Calculations on InLiO (space group P4/mmm) with SevenNet-l3i5 (machine-learned potential) yield an average volume per atom of 13.5 Å³/atom.
With PET-MAD-S 1.6 (machine-learned potential), we obtain for TaTiRe<sub>2</sub> (space group P2/m) an average volume per atom of 15.7 Å³/atom.
Calculations on V<sub>2</sub>AlC MAX phase (space group P6<sub>3</sub>/mmc) (+1% biaxial strain in the (0001) plane) with PBEsol yield an average volume per atom of 11.9 Å³/atom.
Measurements on unstrained InTe (Fm-3m) find a volume of 29.22 Å³/atom (diffraction). With PBE, we obtain for InTe (space group Fm-3m) (-1% uniaxial strain along [001]) an average volume per atom of 30.9 Å³/atom.